DFT results

crystal	space group	theory	mean atomic volume [Å³ per atom]	measured
Cd3 Se2 Te1	Imm2	MACE-MPA-0 (machine-learned potential)	32.2	-
Hf2 N4 V1 Zr1	R3m	r²SCAN	11.0	-
Ba1 C2 Ca1 O6	P2<sub>1</sub>/m	HSE06	13.5	volume = 13.32 Å³/atom (diffraction)
Ac2SeTeH2	P-3m1	HSE06	23.4	-